DFT (r2SCAN) run on Pb3Gd (Pm-3m) finished: cell volume per atom = 28.8 Å3/atom [expt.: volume = 28.13 Å³/atom (diffraction)]